C14H14N4 (P-1): calculated and measured properties

### Volume
| source | value | notes |
|---|---|---|
| r2SCAN+rVV10 | 8.99 Å³/atom | calculated |
| lab | 9.45 Å³/atom | 110 K, diffraction |